Calculated properties

Crystal	Space group	Theory	Remark	Result	experiment
cesium lanthanum thorium oxide (CsLaTh2O6)	P63/mmc	HSE06	-	calculated E_g^dir 4.48 eV; calculated energy gap including spin-orbit interaction 4.34 eV; ρ_calc 7.91 g cm⁻³; energy relative to competing phases 58 meV atom⁻¹	-
InWO4F	C2/c	HSE06	-	calculated E_g^dir 5.61 eV; calculated energy gap including spin-orbit interaction 5.52 eV	-
Ga4Sb3As	P63mc	HSE06	-	calculated E_g^dir 0.73 eV; calculated energy gap including spin-orbit interaction 0.51 eV	GaAs0.25Sb0.75 (alloy, F-43m): band gap = 0.68 eV (polycrystal, 300 K, optical)
KCa2W2ReO12	C2/c	r²SCAN	-	calculated E_g^dir 3.53 eV	-
Ru-Ga compound RuGa2	Fddd	HSE06	-	calculated E_g^dir 1.52 eV; calculated energy gap including spin-orbit interaction 0.57 eV; ρ_calc 9.55 g cm⁻³; energy relative to competing phases -59 meV atom⁻¹	band gap = 0.36 eV (polycrystal, 95% dense, Arrhenius fit of resistivity above 500 K)
Cd2SnGeN4	I-42m	HSE06	-	calculated E_g^dir 0.75 eV; calculated energy gap including spin-orbit interaction 0.75 eV	-
MnAl2GeN4	Pmn21	HSE06	-	calculated E_g^dir 3.69 eV; calculated energy gap including spin-orbit interaction 3.69 eV	-
RbYSeS	R3m	HSE06+D3	-	calculated E_g^dir 3.61 eV; calculated energy gap including spin-orbit interaction 2.69 eV; ρ_calc 4.32 g cm⁻³; energy relative to competing phases 5 meV atom⁻¹	-
Zn3(BO3)2	R-3c	HSE06	-	calculated E_g^dir 3.90 eV; ρ_calc 4.07 g cm⁻³; energy relative to competing phases 92 meV atom⁻¹	-
V4Si4O13	P-1	r2SCAN+U	-	calculated E_g^dir 0.21 eV	-
zinc-blende CoO	F-43m	r2SCAN+U	-	calculated E_g^dir 1.59 eV	-
Hg4SeS3	Pmn21	HSE06	-	calculated E_g^dir 0.30 eV; calculated energy gap including spin-orbit interaction 0.28 eV	-
InSb3Se6	P21/m	HSE06	-	calculated E_g^dir 0.64 eV; calculated energy gap including spin-orbit interaction 0.60 eV	-
rhodium tin chloride (RhSnCl5)	P21/c	HSEsol	-	calculated E_g^dir 3.33 eV; ρ_calc 2.99 g cm⁻³; energy relative to competing phases -8 meV atom⁻¹	-
ferberite (FeWO4)	-	r2SCAN+U	-	calculated E_g^dir 1.85 eV; calculated energy gap including spin-orbit interaction 1.79 eV	-
bismuth oxide (Bi2O3)	P-421c	r²SCAN	-	calculated E_g^dir 2.08 eV	band gap = 2.58 eV (β, tetragonal)
RbKMgSiTe2Se2	Cmm2	HSE06	-	calculated E_g^dir 2.62 eV; calculated energy gap including spin-orbit interaction 2.39 eV	-
KBa6SrBi3Te3	R3	HSE06	-	calculated E_g^dir 1.65 eV; calculated energy gap including spin-orbit interaction 1.19 eV	-
(H3O)3(NO2)(NO3)4	P63	HSE06	-	calculated E_g^dir 4.02 eV	-
Ga2SiO5	P21/m	HSE06	-	calculated E_g^dir 5.71 eV; ρ_calc 4.30 g cm⁻³	-
ScSbSi2Se6	R3	HSE06	-	calculated E_g^dir 2.39 eV; calculated energy gap including spin-orbit interaction 2.04 eV	-
potassium gold oxide (KAuO)	I4/mmm	HSE06	-	calculated E_g^dir 3.03 eV; calculated energy gap including spin-orbit interaction 2.62 eV	-
SmAl4C3N	P-3m1	r²SCAN	4f levels left out	calculated E_g^dir 0.46 eV	-
LaLuTiO5	P21/c	HSE06	-	calculated E_g^dir 5.48 eV; ρ_calc 6.44 g cm⁻³; energy relative to competing phases 68 meV atom⁻¹	-
niobium oxide (Nb2O5)	C2/m	HSE06	-	calculated E_g^dir 4.09 eV	Nb2O5 (orthorhombic T-phase, Pbam): band gap = 3.42 eV (powder, UV-vis spectroscopy)
Tb2Ge2O7	C2/m	HSE06	4f levels left out	calculated E_g^dir 5.80 eV; calculated energy gap including spin-orbit interaction 5.80 eV	-
rubidium lanthanum zirconium oxide (RbLaZr7O16)	R3	r²SCAN	-	calculated E_g^dir 4.72 eV	-
RbCdSF	P63mc	r2SCAN+rVV10	-	calculated E_g^dir 2.34 eV	-
Ba2Mg2Sb2Te	R-3m	HSE06	-	calculated E_g^dir 2.18 eV; calculated energy gap including spin-orbit interaction 1.29 eV	-
Au4Sb4P8IF47	P1	HSE06+D3	-	calculated E_g^dir 4.82 eV; ρ_calc 3.92 g cm⁻³	-
SiS2	P21/c	HSE06	-	calculated E_g^dir 4.53 eV	-
CuMgBeInTe4	Pc	HSE06	-	calculated E_g^dir 1.91 eV; calculated energy gap including spin-orbit interaction 1.61 eV	-